Simulation summary

| Formula | Space group | Case | Functional | Remark | Result | lab value |
|---|---|---|---|---|---|---|
| Y$_{6}$CuAuAl$_{4}$ intermetallic | I4/mmm | on the lattice of Sc6CuAuAl4 | TASK | - | density of states within about 0.4 eV of the Fermi level 0.427 states/eV per atom | - |
| Fe4Pt3Pd2 | C2/m | - | DFT-PBEsol | - | volume 13.5 Å³/atom | - |
| GdCuAl$_{4}$Ge$_{2}$ (gadolinium copper aluminum germanide) | R$\bar{3}$m | - | DFT-r2SCAN | - | volume 18.9 Å³/atom | - |
| Sn$_{6}$Ge$_{5}$Si | P3m1 | -1.6% biaxial strain in the (0001) plane | GFN1-xTB (tight binding) | - | energy relative to the unstrained cell 3.713 meV/atom; mean in-plane stress, positive in tension -1.291 GPa | - |
| Mo4ReS9Te | Cm, monoclinic | -2.4% equibiaxial strain in (001), other strain components zero | rVV10 | - | calculated band gap 0.00 eV | - |
| Co$_{21}$NiPt$_{2}$ intermetallic | Immm | - | SevenNet-0 (machine-learned potential) | - | volume 11.3 Å³/atom | - |
| AlB$_{2}$NSb$_{2}$ | P3m1 | - | DFT-r2SCAN | - | density 5.352 g/cm³; mean distance to the nearest neighbour 1.987 Å; lattice constant a 3.532 Å; lattice constant c 8.793 Å; mean distance from the Al site to its 3 nearest neighbours 2.094 Å | - |
| Li$_{6}$TaBiO$_{8}$ (lithium tantalum bismuth oxide) | Fmm2 | - | r2SCAN+SOC | doubtful | hole mass (harmonic mean over directions) 2.684 m_e | - |
| V$_{2}$TiWS$_{8}$ (vanadium titanium tungsten sulfide) | Pmm2 | - | r2SCAN+D3(BJ) | - | density of states within about 0.4 eV of the Fermi level 0.345 states/eV per atom; spin polarisation near the Fermi level 26.23 %; shear modulus (Hill average) 31.55 GPa; Young's modulus (Hill average) 79.00 GPa; largest spin moment on one atom 0.875 μB; Poisson's ratio (Hill average) 0.252 | - |
| cubic inverse perovskite Ca$_{3}$GeO | - | - | LAK | - | volume 21.4 Å³/atom | volume = 21.14 Å³/atom (diffraction) |
| Ga$_{2}$Hf$_{2}$O$_{7}$ (gallium hafnium oxide) | C2/m | - | DFT-PBEsol | - | volume 12.3 Å³/atom | - |
| CaAu$_{2}$Sn$_{7}$ intermetallic | I4/mmm | +1.5% uniaxial strain along [001] | MS0 | - | calculated band gap 0.00 eV | - |